DFT results

| Crystal | Space group | Theory | Remark | Highest zone-center phonon frequency [cm⁻¹] | experiment |
|---|---|---|---|---|---|
| Rb2S5 | P212121 | r2SCAN+rVV10 | without LO-TO splitting | 505 | - |
| GdScO$_3$ (gadolinium scandate) | No. 194 | r²SCAN | without LO-TO splitting | 695 | GdScO3 (Pnma): highest zone-centre phonon 669 cm⁻¹ (single crystal, polarized Raman scattering at room temperature) |
| Dy4CrGa12 | Im-3m | r²SCAN | without LO-TO splitting | 240 | - |
| Mo2C | Pnnm | r²SCAN | without LO-TO splitting | 658 | - |
| Rb2TlBi | P21/m | r2SCAN+rVV10 | without LO-TO splitting | 102 | - |
| Cl$_5$PrRb$_2$ | No. 62 | r2SCAN+rVV10 | without LO-TO splitting | 248 | - |
| ErS$_2$Tl | No. 166 | r2SCAN+rVV10 | without LO-TO splitting | 283 | - |
| Ba$_2$P$_3$Zn$_2$ | No. 12 | r2SCAN+rVV10 | without LO-TO splitting | 407 | - |
| SnVO2 | C2/m | r2SCAN+U | without LO-TO splitting | 568 | - |
| Bi$_2$O$_6$SnSr | No. 146 | r²SCAN | without LO-TO splitting | 592 | - |
| AgCu$_2$MnS$_4$ | No. 121 | r²SCAN | without LO-TO splitting | 357 | - |
| BiGaSe3 | P21/m | r2SCAN+rVV10 | has imaginary modes; without LO-TO splitting | 315 | - |
| O$_{12}$Re$_2$Tm$_5$ | No. 12 | PBEsol+U | without LO-TO splitting | 849 | - |
| CrHgO$_6$Pb$_2$ | No. 2 | r2SCAN+rVV10 | without LO-TO splitting | 910 | - |
| KSrVO$_4$ (potassium strontium vanadate) | No. 62 | r²SCAN | has imaginary modes; without LO-TO splitting | 906 | - |
| B$_{13}$Cs$_3$H$_{16}$ | No. 195 | r²SCAN | has imaginary modes; without LO-TO splitting | 2646 | - |
| Sr2As2O7 | C2/m | r²SCAN | has imaginary modes; without LO-TO splitting | 909 | - |
| Ba4GeP4 | P-43n | r2SCAN+rVV10 | without LO-TO splitting | 326 | - |
| BaLa$_2$O$_4$ | No. 227 | r²SCAN | without LO-TO splitting | 488 | - |
| BaGeO$_4$Sr | No. 11 | r²SCAN | has imaginary modes; without LO-TO splitting | 744 | - |
| BaO$_5$Tm$_2$Zn | No. 62 | r²SCAN | without LO-TO splitting | 619 | - |
| GaHRbSb | No. 156 | r2SCAN+rVV10 | without LO-TO splitting | 1622 | - |
| GeNiZr half-Heusler | - | r²SCAN | without LO-TO splitting | 249 | - |
| LaF$_3$ (lanthanum fluoride) | No. 185 | r²SCAN | has imaginary modes; without LO-TO splitting | 435 | - |
| AgFe2F8 | C2/m | r2SCAN+U | without LO-TO splitting | 570 | - |
| GaPd$_2$Y | No. 62 | r²SCAN | without LO-TO splitting | 240 | - |
| BaSr2F7 | C2/m | r²SCAN | has imaginary modes; without LO-TO splitting | 333 | - |
| FNbO$_7$Ta$_2$ | No. 65 | r²SCAN | has imaginary modes; without LO-TO splitting | 880 | - |
| Lu2Ru2O7 | Fd-3m | r²SCAN | without LO-TO splitting | 720 | - |
| Zn2GeSiP4 | I-4 | r²SCAN | without LO-TO splitting | 472 | - |
| BrClHSc | No. 186 | r2SCAN+rVV10 | without LO-TO splitting | 1160 | - |
| Rb4SiTe4 | P42/nmc | r2SCAN+rVV10 | without LO-TO splitting | 342 | - |